MACE-MPA-0 (machine-learned potential) predicts that a chi-C2Fe5(001) slab (12.2-Å-thick slab) has a surface energy γ of 2.69 J m⁻².

r2SCAN meta-GGA gives Al4Ni2PtRu (space group P4/mmm) a cell parameter a of 4.170 Å and a lattice constant c of 5.844 Å.

GGA-PBEsol gives a neutral La self-interstitial (La_i) in H4La2Po (space group R-3m) (49-atom supercell, referenced to the pure elements) an energy of formation of 3.88 eV.

rev-vdW-DF2 gives C49 titanium disilicide (remark: doubtful: it includes the strain energy of another functional's geometry) a formation energy per atom of -0.57 eV atom⁻¹. Measurements on TiSi2 (Fddd) find a formation enthalpy of -171 kJ/mol (solute-solvent drop calorimetry).

HSE06 hybrid DFT predicts that CsNa2SbSe4 (space group I-42m) has a calculated largest gap near EF of 2.642 eV and a calculated E_gap (HOMO-LUMO) of 2.642 eV.

HSE06+D3 gives S on the I site (SI) in BeI4Zn (space group C2) (1 out of 24) a cell parameter a of 6.047 Å, a cell length b of 6.374 Å, a lattice constant c of 11.89 Å, a mean dopant–neighbour distance over the 2 closest atoms of 2.182 Å and a change in cell volume per atom of -1.812 %.

HSE06 hybrid DFT predicts that a NbSnTa(100) slab (space group I4mm) (12.3-Å-thick slab) has a WF of 3.89 eV.

BEEF-vdW gives a neutral Ca vacancy (4-fold site) in Ca3Pd2 (space group R-3) (30-atom cell) a DOS near EF (about ±0.4 eV) of 0.446 states/eV per atom.

GGA-PBEsol predicts that Ta substituting for Ti in ZrTi2Pt9 (space group P4/mmm) (1 in 4) (remark: doubtful: the average over energy may be far from the value at the Fermi level itself, and can even change the other way) has a DOS near EF (about ±0.4 eV) of 0.781 states/eV per atom.

MACE-MPA-0 (machine-learned potential) predicts that CoFe2MnPt2 (space group P4mm) has a bulk modulus of 154 GPa.

AM05 predicts that Ba2OS (space group P-4m2) has a bulk modulus of 40 GPa.

GGA-PBEsol predicts that a neutral Ge monovacancy (VGe) (next to 2 C) in C2Ge3 (space group Imm2) (30 atoms/cell) (remark: doubtful: it relaxed to a cell whose proportions differ from the given one's by over 8%) has a DOS near EF (about ±0.4 eV) of 0.146 states/eV per atom.

r2SCAN+D3(BJ)-ATM predicts that Se substituting for N (3-fold site) in CaN6 (space group Fddd) (2.08% Se) has a total spin magnetic moment of the cell of 1 μ_B and a maximum spin magnetic moment on a single atom of 0.189 μ_B.

r2SCAN meta-GGA predicts that a Fe2IrRh6(001) slab (space group C2/m) (19.3-Å-thick slab) has a magnetic moment of 0.90 Bohr magnetons per atom.

r2SCAN+rVV10 predicts that In6NP5 (space group Pmm2) has a calculated E_gap (HOMO-LUMO) of 0.000 eV.

HSE06 hybrid DFT gives a neutral Ni monovacancy (VNi) (site 2 of 2) in Al16Ni7Ti6 (space group Fm-3m) (29-atom supercell, referenced to the pure elements) (remark: doubtful: it includes the strain energy of another functional's geometry) an energy of formation of 2.72 eV.